| Compound | measured | Theory | Average volume per atom [Å³/atom] |
|---|---|---|---|
| α-chromium metal | volume = 11.99 Å³/atom (diffraction) | DFT-r2SCAN | 11.2 |